First-principles data

At the DFT (PBE) level, GdO$_2$H$_2$Cl in P2$_1$/m shows a V/N of 12.7 Å^3/atom. Experimentally, GdO2H2Cl (P21/m) has a volume of 12.00 Å³/atom (141 K, diffraction).